M06-HF run on La2Y3ScSe9 in P3m1, no. 156 finished: calculated energy gap = 6.33 eV
hybrid DFT (HSE06) run on CaPdSn2 in Cmcm, no. 63, on the lattice of BaPdSn2 finished: calculated energy gap = 0.00 eV
hybrid DFT (HSE06) run on Mo2Cr3C2 in C2/m, -1.2% uniaxial strain along [100] finished: calculated energy gap = 0.00 eV
r2SCAN-L run on Ga6N2P3As in Cm, no. 8 finished: calculated energy gap = 0.00 eV
DFT-PBEsol run on Mg2La3Sn in Cmmm, no. 65, -1.2% uniaxial strain along [010] finished: calculated energy gap = 0.00 eV
DFT-PBEsol run on Ag3AsO4 in P-43n, no. 218, -2% biaxial strain in the (001) plane finished: calculated energy gap = 0.00 eV; vs measured: unstrained Ag3AsO4 (P-43n): band gap 1.55 eV (powder, diffuse reflectance)
DFT (r2SCAN) run on Al2NiAg3 in C2/m finished: calculated energy gap = 0.00 eV
PBEsol+DMFT run on CoPt2Ni8 in C2/m, -0.5% biaxial strain in the (010) plane finished: calculated energy gap = 0.00 eV
CAM-B3LYP run on Cs2PdTe2 in Immm finished: calculated energy gap = 3.92 eV
HSEsol run on MnP-type MoAs in Pnma, no. 62, +1.5% uniaxial strain along [010], other dimensions held finished: calculated energy gap = 0.00 eV
hybrid DFT (HSE06) run on cubic perovskite TlNiF3, -2% biaxial strain in the (110) plane finished: calculated energy gap = 4.33 eV
DFT-PBEsol run on Ba2BiH in P4/nmm, no. 129 finished: calculated energy gap = 0.50 eV